## LuTaO4 [I-4m2]
HSE results
computed E$_{gap}$: 4.2 eV

## monoclinic SbS$_{2}$ [C2/m, #12], -0.5% biaxial strain in the (001) plane
DFT-LDA results
strain energy: 0.313 meV per atom
⟨σ$_{∥}$⟩ (tension positive): -0.464 GPa

## Lu3TeS2 [P-3m1], on the lattice of La3TeS2
r²SCAN results
ρ$_{0}$ × λ (∥ c): 20.67 10⁻¹⁶ Ω m²

## tetragonal NbAs (niobium arsenide) [I4$_{1}$md, #109]
rev-vdW-DF2 results
remark: without LO-TO splitting
highest Γ-point phonon frequency: 263 1/cm
lab value: highest zone-centre phonon 268.2 cm⁻¹ (non-centrosymmetric body-centred tetragonal (NbAs type), single crystal, 300 K, polarized micro-Raman)

## tetragonal TiSnO$_{4}$ [I$\bar{4}$m2, #119]
GGA-PBEsol results
V/N: 13 Å^3/atom

## trigonal Ti$_{5}$MoC$_{3}$N$_{3}$ [P3m1, #156]
GFN1-xTB (tight binding) results
V/N: 10 Å^3/atom

## tetragonal Mn$_{2}$GeSiAs$_{4}$ [I$\bar{4}$, #82]
BLYP results
remark: not the ground state
density of electronic states g(E) within roughly 0.4 eV on either side of the Fermi level: 0.505 states/eV per atom
spin polarization near the Fermi level: -24.55 %
maximum spin magnetic moment on a single atom: 4.033 μ_B

## tetragonal Cu$_{2}$Al [P4/nmm, #129]
PET-OMat-S (machine-learned potential) results
formation enthalpy: -0.1 eV per atom
lab value: Cu2Al (γ): formation enthalpy -68.9 kJ/mol

## Na3F2Cl [P-3m1]
GGA-PBEsol results
remark: without LO-TO splitting
highest Γ-point phonon frequency: 318 1/cm

## Sc6SbAs3Se2 [C2]
r²SCAN results
computed E$_{gap}$: 0.0 eV

## tetragonal Lu$_{2}$PdAg [P4/mmm, #123], on the lattice of Sc2PdAg
r²SCAN+SOC results
density of electronic states g(E) within roughly 0.2 eV on either side of the Fermi level: 0.597 states/eV per atom
average v$_{F}$: 6.097 10⁵ m/s

## cubic Ca$_{2}$CuSi [Fm$\bar{3}$m, #225], on the lattice of Ca2AgSi
TM results
density of electronic states g(E) within roughly 0.2 eV on either side of the Fermi level: 0.448 states/eV per atom
average v$_{F}$: 5.132 10⁵ m/s

## tetragonal Zn$_{2}$SbBr [I$\bar{4}$2d, #122]
optPBE-vdW results
remark: without LO-TO splitting
highest Γ-point phonon frequency: 230 1/cm

## orthorhombic Mg$_{2}$CdO$_{3}$ [Cmcm, #63]
r²SCAN results
lowest q = 0 optical phonon frequency ν$_{opt}$ (minus sign if imaginary): 108.0 1/cm
average lattice thermal conductivity at room temperature: 5.854 W/(m·K)
average lattice thermal conductivity of the isotopically pure crystal at room temperature: 5.901 W/(m·K)

## orthorhombic SrSn$_{3}$Te$_{3}$Se [Amm2, #38]
r²SCAN results
computed E$_{gap}$: 0.3 eV

## tetragonal Cu$_{2}$InGaSe$_{4}$ [I$\bar{4}$, #82]
HSE results
computed E$_{gap}$: 1.1 eV

## trigonal LuZr$_{3}$Al$_{8}$ [P3m1, #156]
GGA-PBEsol results
formation enthalpy: -0.5 eV per atom

## tetragonal MnCoZn$_{4}$ [P4/mmm, #123], -2% uniaxial strain along [100]
PET-OMat-S (machine-learned potential) results
strain energy: 1.314 meV per atom
uniaxial stress (tension positive): -1.694 GPa

## hexagonal LaCu$_{2}$Ga$_{3}$ [P6/mmm, #191]
r²SCAN results
cell length a: 5.401 angstrom
c-axis length: 4.103 angstrom
mass density: 7.614 g cm⁻³
⟨d$_{NN}$⟩: 2.667 angstrom
minimum distance from Cu to its nearest neighbors: 2.577 angstrom
maximum first-shell Cu–neighbour separation r$_{max}$: 2.577 angstrom

## monoclinic MgMn$_{3}$STe$_{3}$ [C2, #5]
GGA-PBEsol results
cell length a: 8.419 angstrom
cell parameter along the b axis: 12.10 angstrom
c-axis length: 4.197 angstrom
mass density: 4.693 g cm⁻³
⟨d$_{NN}$⟩: 2.514 angstrom
angle β between the conventional lattice vectors a and c: 91.46 deg

## Sr2ZnO2Br2 [C2/m]
AM05 results
computed E$_{gap}$: 3.6 eV

## trigonal In$_{2}$Al$_{4}$P$_{3}$As$_{3}$ [P3m1, #156], +2% biaxial strain in the (0001) plane
r²SCAN results
remark: without LO-TO splitting
highest Γ-point phonon frequency: 453 1/cm

## monoclinic CuNbO$_{3}$ [C2/m, #12]
r²SCAN results
minimum distance from O to its nearest neighbors: 1.790 angstrom
maximum first-shell O–neighbour separation r$_{max}$: 2.057 angstrom

## LaHf2Ni [P4/mmm]
vdW-DF-cx results
density of electronic states g(E) within roughly 0.2 eV on either side of the Fermi level: 1.204 states/eV per atom